Simulation summary

Sc₂In₂C [R3̄m] by MACE-MPA-0 (machine-learned potential) → atomic volume 20 Å³ per atom
TaZr₂CN₂ [Imm2] by r2SCAN+rVV10 → atomic volume 12 Å³ per atom
Ag3NiIn2 [Pm] by PBEsol → atomic volume 17 Å³ per atom
ordered Sr₀.₅Ca₀.₅Ir₂Ge₂ [Cmmm] by HSE06 → atomic volume 18 Å³ per atom
CrAs₂ (chromium diarsenide) [P6̄m2] by HSE06 → atomic volume 17 Å³ per atom
Mo2N [R-3m], at 2 GPa by LDA → atomic volume 11 Å³ per atom; vs expt.: Mo2N (I41/amd) at ambient pressure: volume = 11.76 Å³/atom (diffraction)
SrAu₂Al₃ [P6/mmm] by r2SCAN → atomic volume 20 Å³ per atom
In3AlPSb3 [R3m] by PBEsol → atomic volume 31 Å³ per atom
BeHgZn₂S₄ [R3m], +0.75% uniaxial strain along [1-100] by PBEsol → atomic volume 19 Å³ per atom
Al3N2P [P3m1] by SevenNet-l3i5 (machine-learned potential) → atomic volume 13 Å³ per atom
SrCaCo4Ge4 [Cmmm] by HSEsol → atomic volume 16 Å³ per atom
CoNiW2Sb4 [P-3m1] by HSE06 → atomic volume 18 Å³ per atom
ordered Ga₀.₂₅Al₀.₇₅N [R3m], at 4 GPa by r2SCAN → atomic volume 10 Å³ per atom
RbKNaRhH6 [P3m1] by PET-OMAD-S (machine-learned potential) → atomic volume 17 Å³ per atom
LaMnSi₃ [Fmm2] by r2SCAN → atomic volume 18 Å³ per atom
MnCr₂Se₄ [P1̄], -3% biaxial strain in the (001) plane by r2SCAN → atomic volume 20 Å³ per atom
Sc₄TiO₄ [I4/m] by r2SCAN → atomic volume 12 Å³ per atom
CdSe [Cmc21] by PBEsol → atomic volume 28 Å³ per atom; vs expt.: CdSe (P63mc): volume = 28.05 Å³/atom (diffraction)
half-Heusler ZrPtSn, +3% uniaxial strain along [001] by WC → atomic volume 21 Å³ per atom
CrSi2 [P4/mmm] by OFR2 (remark: not the ground state) → atomic volume 13 Å³ per atom; vs expt.: CrSi2 (P6422): volume = 12.02 Å³/atom (diffraction)
GaAlBN₃ [Imm2] by MACE-MPA-0 (machine-learned potential) → atomic volume 9 Å³ per atom
YCuAl [C2/m] by MACE-MPA-0 (machine-learned potential) → atomic volume 20 Å³ per atom
Zn₂HgAsI₃ [Pm] by LDA → atomic volume 32 Å³ per atom
ordered Cd₀.₅Zn₀.₅O [Pmn2₁] by PET-MAD-S 1.6 (machine-learned potential) → atomic volume 14 Å³ per atom
HfPtSSe3 [P3m1], at 1.5 GPa by r2SCAN+D3(BJ) → atomic volume 22 Å³ per atom
MgPb₃SnS₅ [R3m], -2.4% uniaxial strain along [0001] by r2SCAN → atomic volume 24 Å³ per atom
calomel (mercury(I) chloride) by PBEsol+D3(BJ) → atomic volume 25 Å³ per atom; vs expt.: volume = 27.35 Å³/atom (diffraction)
MgSc₂CAs [P4/mmm] by r2SCAN → atomic volume 17 Å³ per atom
BaMgAl2Si [Imm2] by PBEsol → atomic volume 23 Å³ per atom
VWP₂ [Pmc2₁] by r2SCAN → atomic volume 14 Å³ per atom
Sr₈RuRh₃ [Pm3̄m] by PBEsol → atomic volume 31 Å³ per atom
ordered Rb₀.₆Li₀.₄I [Immm] by PBEsol+D3(BJ) → atomic volume 35 Å³ per atom